DFT results

formula  symmetry  case  method  remark  volume [Å³/atom]  measured
SrCaCo$_{4}$N$_{4}$  No. 97  -  PET-OMat-S (machine-learned potential)  -  14.9  -
RuCuF$_{6}$  No. 163  -  r²SCAN  -  11.9  -
HgZn$_{3}$SeTe$_{3}$  No. 38  -  Stillinger-Weber (force field)  -  28.1  -
MgNbRuAl  F-43m  -  PET-OMat-S (machine-learned potential)  -  15.8  -
HfTi$_{2}$Zn$_{2}$Al$_{2}$  No. 8  Cm-type order, 70% pairs of dissimilar atoms  GGA-PBEsol  -  16.0  -
Co$_{2}$GaGe  No. 225  -  GGA-PBEsol  -  11.7  -
BaZnCdGa$_{2}$  No. 44  -  r²SCAN  -  23.5  -
Ru$_{3}$Co$_{2}$Al$_{5}$  No. 166  at 6 gigapascals  OFR2  -  12.1  -
YTaO$_{4}$  No. 115  at 7.5 gigapascals  SevenNet-0 (machine-learned potential)  -  11.1  YTaO4 (P2/c) at ambient pressure: volume = 12.25 Å³/atom (diffraction)
tetradymite-type Bi$_{2}$Se$_{2}$Te  -  -  HSE06+D3  -  30.9  volume = 29.43 Å³/atom (diffraction)
BaSrTi$_{2}$O$_{6}$  No. 99  +1.6% (001) biaxial strain  GGA-PBEsol  -  12.4  -
A15 Nb$_{3}$In  -  -2% (001) biaxial strain  GGA-PBEsol  -  17.8  unstrained Nb3In (Pm-3n): volume = 18.64 Å³/atom (diffraction)
Cd5Ir6Al  Immm  -  r²SCAN  -  16.1  -
K$_{2}$UO$_{4}$  No. 65  -  GAM  -  22.0  K2UO4 (I4/mmm): volume = 17.62 Å³/atom (diffraction)
Mg3AlSn4  Pmmm  -  r²SCAN  -  23.0  -
C10H12N2O8S2  P-1  at 1.5 GPa  rVV10  -  9.6  C10H12N2O8S2 (P-1) at ambient pressure: volume = 10.53 Å³/atom (diffraction)
Zr$_{2}$Sn$_{3}$Se$_{10}$  No. 12  +0.8% uniaxial deformation along [010]  r²SCAN+D3(BJ)  -  26.3  -
Zn$_{2}$In$_{3}$AlO$_{8}$  No. 166  -  GGA-PBEsol  -  11.9  -
C$_{12}$H$_{4}$Br$_{4}$O$_{2}$  No. 14  -  PET-OMAD-S+D3(BJ) (machine-learned potential)  -  13.6  volume = 14.55 Å³/atom (100 K, diffraction)
In5AlGa2PAs7  Pm  -4.5% biaxial strain in the (100) plane  HSE  -  24.4  -
La$_{4}$AsSe$_{3}$  No. 166  -  PET-OMat-S (machine-learned potential)  -  28.8  -
D022 TaAl$_{3}$  -  -  r²SCAN  -  15.6  volume = 15.75 Å³/atom (293 K, diffraction)
TiIrGe  P-6m2  -  OFR2  -  14.8  -
bcc Nb  -  -  SevenNet-l3i5 (machine-learned potential)  -  18.3  volume = 18.07 Å³/atom (diffraction)
dhcp Al  P63/mmc  -  r²SCAN  -  15.9  Al (Fm-3m): volume = 16.41 Å³/atom (diffraction)
Ba2ZnS3  Pnma  -  r²SCAN+rVV10  -  26.4  volume = 26.74 Å³/atom (diffraction)
VCrMnGe  No. 216  -  SCAN  doubtful  12.2  -
C$_{2}$I$_{4}$O$_{2}$Pt$_{2}$  No. 15  at 2 gigapascals  r²SCAN+rVV10  -  25.0  -
Sb$_{4}$S$_{3}$  No. 166  -1% (0001) biaxial strain  r²SCAN+D3(BJ)  -  26.1  -
CaPb3Ge2O8  C2  +0.5% uniaxial strain along [010]  r²SCAN+SOC  -  15.3  -
Sn$_{2}$STe  No. 123  -  r²SCAN+rVV10  -  28.3  -
In2BNAs2  Imm2  -  GGA-PBEsol  -  18.8  -